We ran DFT-PBEsol on Sn5Si3 (R3m, no. 160) and found that its DOS near EF (about ±0.2 eV) is 0.065 states/eV per atom.
We ran DFT-r2SCAN on CdSnO2 (P4/nmm, no. 129) (at 4.5 GPa) and found that its DOS near EF (about ±0.2 eV) is 0.168 states/eV per atom.
When a sheet of LaYTe6 (+1.5% biaxial strain in its plane) is calculated with DFT-PBEsol (remark: doubtful), the DOS near EF (about ±0.2 eV) is 0.278 states/eV per atom.
We ran DFT-PBE on cubic LaFeO3 (at 2 GPa) and found that its DOS near EF (about ±0.2 eV) is 0.446 states/eV per atom, its spin polarization around the Fermi energy is -52.14 % and its maximum local spin moment is 2.625 Bohr magnetons. In experiments on LaFeO3 (Pnma) at ambient pressure, the ordered moment is 4.65 μB (for Fe, 43 K, neutron powder diffraction).
When TaVN2 (P3m1, no. 156) is calculated with DFT-PBE, the DOS near EF (about ±0.2 eV) is 0.436 states/eV per atom and the Fermi velocity averaged over the Fermi surface is 2.512 10⁵ m/s.
We ran DFT (LDA) on Sn2Si2CGe3 (R3m) and found that its DOS near EF (about ±0.2 eV) is 0.147 states/eV per atom.
We ran DFT-PBE on VN (F-43m, no. 216) and found that its DOS near EF (about ±0.2 eV) is 1.053 states/eV per atom and its Fermi velocity averaged over the Fermi surface is 2.384 10⁵ m/s.
We ran LAK on MoZrS4 (Cmmm) and found that its DOS near EF (about ±0.2 eV) is 0.793 states/eV per atom.
We ran DFT-PBE on Ni3Sn2Sb2 (Cm, no. 8) (+2% biaxial strain in the (001) plane, other dimensions held) and found that its DOS near EF (about ±0.2 eV) is 0.437 states/eV per atom.
We ran DFT-PBEsol on MAX-phase Nb2CGa and found that its DOS near EF (about ±0.2 eV) is 0.420 states/eV per atom.
We ran DFT-PBEsol on WMoCSi (P3m1, no. 156) (-1% biaxial strain in the (0001) plane) and found that its DOS near EF (about ±0.2 eV) is 0.376 states/eV per atom, its Fermi velocity averaged over the Fermi surface is 4.300 10⁵ m/s, its total energy per atom referenced to zero strain is 4.407 meV atom⁻¹ and its mean biaxial stress (tension positive) is -5.196 GPa.
When SiGa (I-4m2, no. 119) is calculated with DFT-PBEsol, the DOS near EF (about ±0.2 eV) is 0.426 states/eV per atom and the Fermi velocity averaged over the Fermi surface is 11.66 10⁵ m/s.
We ran LDA+U on YBaCuCrO5 (P4mm, no. 99) and found that its DOS near EF (about ±0.2 eV) is 0.161 states/eV per atom, its spin polarization around the Fermi energy is 31.95 % and its maximum local spin moment is 2.755 Bohr magnetons.
When Fe2CoNi (P-6m2, no. 187) (+2% biaxial strain in the (11-20) plane) is calculated with DFT-PBEsol, the DOS near EF (about ±0.2 eV) is 1.245 states/eV per atom, the Fermi velocity averaged over the Fermi surface is 2.386 10⁵ m/s, the spin polarization around the Fermi energy is -35.12 %, the maximum local spin moment is 2.230 Bohr magnetons, the total energy per atom referenced to zero strain is 3.460 meV atom⁻¹ and the mean biaxial stress (tension positive) is 3.694 GPa.
When antiperovskite Sc3InC (Pm-3m, no. 221) is calculated with PW91 (remark: doubtful), the DOS near EF (about ±0.2 eV) is 0.150 states/eV per atom.
We ran DFT (LDA) on HfZrTiN3 (P3m1, no. 156) (+2% uniaxial strain along [0001]) and found that its DOS near EF (about ±0.2 eV) is 0.343 states/eV per atom.
We ran vdW-DF-cx on PdIn2 (R3m) and found that its DOS near EF (about ±0.2 eV) is 0.425 states/eV per atom and its Fermi velocity averaged over the Fermi surface is 7.479 10⁵ m/s.
We ran DFT-r2SCAN on SnGeCS (R3m, no. 160) (at 8 GPa) and found that its DOS near EF (about ±0.2 eV) is 0.176 states/eV per atom.
When Ti2CdN2 (P4mm, no. 99) is calculated with DFT-PBE, the DOS near EF (about ±0.2 eV) is 0.518 states/eV per atom.
When Sn5GeSi2 (Cm, no. 8) is calculated with r2SCAN+D3(BJ), the DOS near EF (about ±0.2 eV) is 0.012 states/eV per atom.
We ran SCAN on ScBP2 (C2/m, no. 12) and found that its DOS near EF (about ±0.2 eV) is 0.265 states/eV per atom.
When MnGeN2 (P3m1, no. 156) is calculated with DFT-PBE (remark: not the ground state; doubtful), the DOS near EF (about ±0.2 eV) is 0.537 states/eV per atom and the spin polarization around the Fermi energy is -33.66 %.
When Sn7Ge (Cm) is calculated with DFT-r2SCAN, the DOS near EF (about ±0.2 eV) is 0.051 states/eV per atom.
We ran RPBE on Ti3Co3Ge2Si (P-6, no. 174) (+3% shear strain between [11-20] and [1-100]) and found that its DOS near EF (about ±0.2 eV) is 0.754 states/eV per atom.
When face-centered cubic Pd (at 1.5 GPa) is calculated with revTPSS, the DOS near EF (about ±0.2 eV) is 2.070 states/eV per atom and the Fermi velocity averaged over the Fermi surface is 3.022 10⁵ m/s.
When Ta3V3N4 (P4mm, no. 99) is calculated with DFT-PBEsol, the DOS near EF (about ±0.2 eV) is 0.463 states/eV per atom.
We ran DFT-PBE on GdN (Fm-3m) (-4.5% biaxial strain in the (001) plane, other dimensions held) and found that its DOS near EF (about ±0.2 eV) is 0.091 states/eV per atom, its spin polarization around the Fermi energy is 45.74 % and its maximum local spin moment is 6.931 Bohr magnetons. When GdN (Fm-3m) is measured, the ordered moment is 7 μB (film, 79.4 nm, for Gd, SQUID saturation magnetisation).
When TaWCSi (R3m, no. 160) (on the lattice of TaNbCSi) is calculated with DFT-PBE, the DOS near EF (about ±0.2 eV) is 0.740 states/eV per atom and the Fermi velocity averaged over the Fermi surface is 3.997 10⁵ m/s.
When WNi (P4/mmm, no. 123) (+1.6% biaxial strain in the (001) plane, other dimensions held) is calculated with DFT-r2SCAN, the DOS near EF (about ±0.2 eV) is 0.848 states/eV per atom, the Fermi velocity averaged over the Fermi surface is 4.195 10⁵ m/s, the total energy per atom referenced to zero strain is 12.93 meV atom⁻¹ and the mean biaxial stress (tension positive) is 9.738 GPa.
When K2WAgBr6 (Fm-3m, no. 225) is calculated with DFT-PBEsol, the DOS near EF (about ±0.2 eV) is 1.176 states/eV per atom.
We ran DFT-PBE on In2NAs (R3m) and found that its DOS near EF (about ±0.2 eV) is 0.139 states/eV per atom.
We ran WC on Pd2Ni2GeSi3 (Pm, no. 6) (+3% biaxial strain in the (001) plane) and found that its DOS near EF (about ±0.2 eV) is 0.273 states/eV per atom, its total energy per atom referenced to zero strain is 14.74 meV atom⁻¹ and its mean biaxial stress (tension positive) is 5.726 GPa.